Na2LiCo3O6 (#12) was studied in DFT (PBE) (remark: doubtful), where its mean electronic relative permittivity equals 8.018 and its long-wavelength refractive index (mean over directions) equals 2.832. Within DFT (PBEsol), LaY2H6F3 (R-3m) is found to have a mean electronic relative permittivity of 4.714. NaPb2LaTi4O12 (P-42m) was studied in DFT (PBE), where its mean electronic relative permittivity equals 7.492 and its long-wavelength refractive index (mean over directions) equals 2.737. ordered CuI0.5Cl0.5 (#115) was studied in DFT (PBEsol) (remark: doubtful: differences from other cells or methods may come from unequal k-meshes, smearings or other settings), where its mean electronic relative permittivity equals 6.390. Within r2SCAN+D3(BJ), MgCd2ZnSe4 (#82) is found to have a mean electronic relative permittivity of 5.765 and a long-wavelength refractive index (mean over directions) of 2.401. ordered In0.5Ga1.5O3 (#146) was studied in DFT (PBEsol), where its mean electronic relative permittivity equals 4.581, its long-wavelength refractive index (mean over directions) equals 2.140 and its birefringence (extraordinary less ordinary index) equals -0.038. Within DFT (PBE), ordered Sc0.5In0.5N (#156) is found to have a mean electronic relative permittivity of 6.821. Within DFT (PBEsol), Cs2Ag4Cl4IBr (#6) is found to have a mean electronic relative permittivity of 3.562 and a long-wavelength refractive index (mean over directions) of 1.887. Y2Sc3Al2InN8 (#25) was studied in DFT (PBE) (remark: doubtful), where its mean electronic relative permittivity equals 9.218 and its long-wavelength refractive index (mean over directions) equals 3.036. Within DFT (PBEsol), Ga4Al2P5N (C2) (remark: doubtful) is found to have a mean electronic relative permittivity of 10.07 and a long-wavelength refractive index (mean over directions) of 3.174. ordered Si1.5Ge1.5N4 (#5) was studied in DFT (PBEsol), where its mean electronic relative permittivity equals 5.235 and its long-wavelength refractive index (mean over directions) equals 2.288. ordered Na0.5Li0.5H (#123) was studied in DFT (r2SCAN), where its mean electronic relative permittivity equals 3.189. germania (#194) was studied in DFT (PBEsol), where its mean electronic relative permittivity equals 2.380, its long-wavelength refractive index (mean over directions) equals 1.543 and its birefringence (extraordinary less ordinary index) equals 0.000. In experiments on GeO2 (P42/mnm), the electronic permittivity is 4.4 (along c). In experiments on GeO2 (amorphous), the refractive index is 1.607 (at 589 nm). In experiments on GeO2 (hexagonal, P3121), the size of the birefringence is 0.04. Within DFT (r2SCAN), Sc2AlIn3N6 (Cm) is found to have a mean electronic relative permittivity of 6.223 and a long-wavelength refractive index (mean over directions) of 2.494. KAgCu6O4 (#166) was studied in DFT (PBEsol) (remark: doubtful), where its mean electronic relative permittivity equals 7.005. Cs2LiGaF6 (#164) was studied in DFT (r2SCAN), where its mean electronic relative permittivity equals 2.176, its long-wavelength refractive index (mean over directions) equals 1.475 and its birefringence (extraordinary less ordinary index) equals -0.007. Li2BaCaH6 (#225) was studied in DFT (PBEsol), where its mean electronic relative permittivity equals 5.462, its long-wavelength refractive index (mean over directions) equals 2.337 and its birefringence (extraordinary less ordinary index) equals 0.000. Within DFT (PBEsol), TiSi2O6 (#21) is found to have a mean electronic relative permittivity of 2.766. Pb2TiSnO6 (Fm-3m) was studied in DFT (PBE), where its mean electronic relative permittivity equals 7.102, its long-wavelength refractive index (mean over directions) equals 2.665 and its birefringence (extraordinary less ordinary index) equals 0.000. Within r2SCAN+D3(BJ)-ATM, hexagonal yttria (#164) is found to have a mean electronic relative permittivity of 4.112, a long-wavelength refractive index (mean over directions) of 2.028 and a birefringence (extraordinary less ordinary index) of -0.050. In the lab, Y2O3 (Ia-3) shows an electronic permittivity of 3.64. In the lab, Y2O3 (cubic, Ia-3) shows a refractive index of 1.93 (at 589 nm). Within DFT (PBE), BaSrHfZrO6 (#82) is found to have a mean electronic relative permittivity of 4.628, a long-wavelength refractive index (mean over directions) of 2.151 and a birefringence (extraordinary less ordinary index) of 0.022. Within DFT-LDA, GaAlB4N6 (P3m1) is found to have a mean electronic relative permittivity of 5.079 and a long-wavelength refractive index (mean over directions) of 2.254. InBN2 (P3m1) was studied in DFT (PBEsol) (remark: doubtful), where its mean electronic relative permittivity equals 8.620 and its long-wavelength refractive index (mean over directions) equals 2.936. Cd2TiSnO6 (#146) was studied in DFT (PBEsol), where its mean electronic relative permittivity equals 5.424, its long-wavelength refractive index (mean over directions) equals 2.329 and its birefringence (extraordinary less ordinary index) equals -0.139. SnSi2Ge3 (Imm2) was studied in DFT (PBE) (remark: doubtful), where its mean electronic relative permittivity equals 18.66 and its long-wavelength refractive index (mean over directions) equals 4.320. AsF5 (I4/m) was studied in PBE+D3(BJ), where its mean electronic relative permittivity equals 2.089, its long-wavelength refractive index (mean over directions) equals 1.445 and its birefringence (extraordinary less ordinary index) equals 0.092. Within DFT (PBEsol), ordered KBr0.25Cl0.75 (#229) is found to have a mean electronic relative permittivity of 2.764, a long-wavelength refractive index (mean over directions) of 1.663 and a birefringence (extraordinary less ordinary index) of 0.000. cubic sodium selenoantimonate was studied in DFT (r2SCAN), where its mean electronic relative permittivity equals 5.276, its long-wavelength refractive index (mean over directions) equals 2.297 and its birefringence (extraordinary less ordinary index) equals 0.000. Within DFT (PBEsol), InGaAlBP4 (#8) (remark: doubtful) is found to have a mean electronic relative permittivity of 10.95 and a long-wavelength refractive index (mean over directions) of 3.309. LiAgCl2 (#123) was studied in RPBE, where its mean electronic relative permittivity equals 3.990. Within DFT (PBE), cubic perovskite MgRbF3 (Pm-3m) is found to have a mean electronic relative permittivity of 2.187, a long-wavelength refractive index (mean over directions) of 1.479 and a birefringence (extraordinary less ordinary index) of 0.000. Within PBE+D3(BJ), zinc-blende beryllium selenide (#216) is found to have a mean electronic relative permittivity of 6.042, a long-wavelength refractive index (mean over directions) of 2.458 and a birefringence (extraordinary less ordinary index) of 0.000. In the lab, BeSe (F-43m) shows an electronic permittivity of 6.1.